We ran HSE06@PBE on a sheet of Janus SnSSe (P3m1) (3 layers) and found that its theoretical energy gap is 1.3 eV. Experiment gives SnSSe (alloy, P-3m1) a band gap of 1.59 eV (nanostructure, diffuse reflectance).
When Cs4 O4 Rh1 (C2/m, No. 12) is calculated with HLE17, the largest local magnetic moment (spin contribution) is 1.571 Bohr magnetons.
When the V2 W1(10-10) surface (P-3m1, No. 164) (11.0 Å slab) is calculated with r2SCAN, the electron work function is 3.9 eV.
When HfSi2C3 (Imm2) is calculated with PBEsol, the formation energy from the elements is -0.1 eV/atom.
We ran HSE06 on the Ca1 Cu4 Zn4(101) surface (I4/m, No. 87) (11.4 Å slab) and found that its theoretical energy gap is 0.0 eV.
We ran LDA on Co at the Fe position (Co_Fe) in a sheet of Fe2 Ni1 Te2 (site fraction 1/8) and found that its electron work function is 4.3 eV.
When a neutral In vacancy (site 1 of 2) in InAl2AsSb2 (P1) (24-atom cell) is calculated with r2SCAN, the mean outward NN displacement Δr around the defect is -0.289 angstrom and the maximum atomic displacement in the host lattice is 0.536 angstrom.
We ran r2SCAN on Mn at the Pt position (Mn_Pt) in Au1 Cu1 In1 Pt1 (I-4m2, No. 119) (site fraction 1/8) and found that its electronic DOS in a window of about ±0.4 eV centered on the Fermi energy is 0.322 states/eV per atom, its spin polarization near E_F is -6.19 %, its net magnetic moment of the simulation cell (spin only) is 3.727 Bohr magnetons and its largest local magnetic moment (spin contribution) is 4.053 Bohr magnetons.
We ran PBEsol on Al1 Cr4 Fe8 Ga3 (P-43m, No. 215) (remark: doubtful) and found that its formation energy from the elements is 0.0 eV/atom.
When Sn at the Fe position (Sn_Fe) (next to 2 Fe and 6 Si) in Fe2 Si1 (P-3m1, No. 164) (site fraction 1/24) is calculated with PBEsol, the electronic DOS in a window of about ±0.4 eV centered on the Fermi energy is 0.719 states/eV per atom, the spin polarization near E_F is 6.88 %, the net magnetic moment of the simulation cell (spin only) is 25.9 Bohr magnetons and the largest local magnetic moment (spin contribution) is 2.577 Bohr magnetons.
When a thin (10-10)-oriented layer of Cu6 La2 Sr1 (~13 Å thick ({11-20} of the parent hexagonal lattice), outermost Cu replaced by Ag) is calculated with PBEsol, the electronic DOS in a window of about ±0.2 eV centered on the Fermi energy is 0.738 states/eV per atom.
When Fe at the Rh position (Fe_Rh) in Al1 Pd1 Rh1 Zn1 (P4mm, No. 99) (site fraction 1/8) is calculated with r2SCAN, the electronic DOS in a window of about ±0.4 eV centered on the Fermi energy is 0.271 states/eV per atom.
We ran r2SCAN on a neutral vacancy on the Rb sublattice (V_Rb) in Br1 C2 N2 Ni1 Rb1 (I4/mmm, No. 139) (28-atom cell, chemical potentials of the pure elements) and found that its energy of formation is 4.2 eV.
When Cs at the Ra position (Cs_Ra) in O6 Os1 Ra2 Y1 (Fm-3m, No. 225) (site fraction 1/8) is calculated with PBEsol (remark: not the ground state), the substitution energy is 2.6 eV.
We ran LDA on a neutral vacancy on the Sc sublattice (V_Sc) in Cu2 O4 Sc1 (I4_1/a, No. 88) (28-atom cell, chemical potentials of the pure elements) (remark: doubtful: it includes the strain energy of another functional's geometry) and found that its energy of formation is 11.7 eV.
We ran HSE06 on Au at the Mg position (Au_Mg) in Ca1 Mg1 O8 S2 (P-3m1, No. 164) (site fraction 1/6) and found that its theoretical maximum gap around the Fermi energy is 3.790 eV, its theoretical HOMO-LUMO gap is 1.738 eV, its net magnetic moment of the simulation cell (spin only) is 1 Bohr magnetons and its largest local magnetic moment (spin contribution) is 0.680 Bohr magnetons.
When O at the F position (O_F) (site 6 of 6) in As2 F12 Zn1 (P-1, No. 2) (site fraction 1/36) is calculated with HSE06+D3(BJ), the theoretical HOMO-LUMO gap is 3.892 eV, the net magnetic moment of the simulation cell (spin only) is 1 Bohr magnetons and the largest local magnetic moment (spin contribution) is 0.828 Bohr magnetons.
We ran PBEsol on the ilmenite-type CoTiO3(0001) surface (9.2 Å slab) and found that its surface energy is 0.9 J m⁻².
We ran PBEsol on the La1 O1(001) surface (I-43m, No. 217) (11.1 Å slab) and found that its theoretical energy gap is 0.0 eV. Experiment gives bulk La1 O1 (NaCl type, Fm-3m) a band gap of 0 eV (metallic, no gap).
We ran BEEF-vdW on the (10-10) surface of Fe6SiGe2 (P-62m) (22.3 Å film) and found that its net magnetic moment μ is 1.4 μB/atom.
When the Ag2 Ca3 Zn1(110) surface (P4/mmm, No. 123) (5.1 Å slab) is calculated with r2SCAN+SOC, the surface energy is 0.6 J m⁻².
We ran HSE06 on the Pd2 Se3(0001) surface (R-3c, No. 167) (10.9 Å slab) and found that its theoretical energy gap is 0.0 eV.
When the (010) surface of SrAgBiSe3 (P21/m) (4.2 Å film) is calculated with HISS+SOC, the theoretical E_g (direct) is 2.390 eV.
We ran r2SCAN on a neutral vacancy on the Ti sublattice (V_Ti) in Mo1 Ru1 Ti2 (P4/mmm, No. 123) (32-atom cell, chemical potentials of the pure elements) and found that its energy of formation is 3.9 eV.